First-principles data

KNa2BP2 (P21/c) by HSE06 hybrid DFT -> calculated band gap Eg 2.97 eV
CaAu2 (P6/mmm) by DFT (PBEsol) -> calculated band gap Eg 0.00 eV
WB2 (tungsten diboride) (Pmmn) by r2SCAN meta-GGA -> calculated band gap Eg 0.00 eV; vs measured: WB2 (P63/mmc): band gap 0 eV (metallic, no gap)
Na2BaPb (Pmmn) by r2SCAN meta-GGA -> calculated band gap Eg 0.00 eV
SrThBr6 (Pmma) by r2SCAN+rVV10 -> calculated band gap Eg 2.86 eV
In3AsSe2Br2 (Imm2) by HSE06 hybrid DFT -> calculated band gap Eg 1.97 eV
InSeBr (indium selenide bromide) (R3m) by HSE06+D3 -> calculated band gap Eg 2.30 eV
Li2MgPdO3 (Pmm2) by r2SCAN meta-GGA -> calculated band gap Eg 1.80 eV
BiGeAsO6 (P312) by HSE06 hybrid DFT -> calculated band gap Eg 4.10 eV
cubic spinel cadmium indate by HSE06 hybrid DFT -> calculated band gap Eg 2.53 eV
rock-salt silver(I) bromide by HSE06 with spin-orbit coupling -> calculated band gap Eg 1.91 eV; vs measured: band gap 2.5 eV (powder, UV-vis diffuse reflectance)
CsK2P (Fm-3m) by HSE06 hybrid DFT -> calculated band gap Eg 2.08 eV
Ba2PtHfO6 (Fm-3m) by HSE06 hybrid DFT -> calculated band gap Eg 3.54 eV
Rb2LiCl3 (P4/nmm) by HSE06 hybrid DFT -> calculated band gap Eg 6.34 eV
olivine-type Ca2GeS4 by HSE06 hybrid DFT -> calculated band gap Eg 3.71 eV
perovskite strontium molybdate(IV) (Pm-3m) by r2SCAN meta-GGA -> calculated band gap Eg 0.00 eV